In the lab, In (I4/mmm) shows a volume of 26.14 Å³/atom (diffraction). With DFT-PBEsol, we obtain for indium (In) [Im-3m] a cell volume per atom of 25.9 A^3/atom. Experimentally, unstrained MgSc2Ga2 (P4/mbm) has a volume of 20.07 Å³/atom (293 K, diffraction). Calculations on MgSc2Ga2 [P4/mbm] (+0.5% biaxial strain in the (001) plane) with DFT-PBEsol yield a cell volume per atom of 19.4 A^3/atom.